DFT results

## BiVO4 (space group Cmmm)
PET-OMAD-S (machine-learned potential) results
cell volume per atom: 13 Å3/atom
observed: BiVO4 (Pbcn): volume 13.46 Å³/atom (diffraction)